[PBEsol] Ag3P11 (space group Cm), -1% biaxial strain in the (100) plane: average volume per atom = 19.6 Å³/atom [experiment: unstrained Ag3P11 (Cm): volume 20.31 Å³/atom (diffraction)]
[HISS] monoclinic C8H18P2O4 (space group C2/m, no. 12) (remark: doubtful): m_h* (harmonic average over directions) = 6.288 m0
[r2SCAN] scheelite NbO4Y, under 6 GPa: calculated minimum direct band gap = 4.526 eV [experiment: NbO4Y (monoclinic fergusonite, C2/c) at ambient pressure: band gap 4.55 eV (powder, UV-vis diffuse reflectance)]
[r2SCAN] orthorhombic intermetallic Au2Cu (space group Cmcm, no. 63), +2% equibiaxial strain in (001): density of electronic states g(E) within roughly 0.2 eV on either side of the Fermi level = 0.273 states/eV per atom, ΔE vs. the undeformed cell = 4.386 meV per atom, average in-plane stress (σ_xx + σ_yy)/2 (tensile > 0) = 2.362 GPa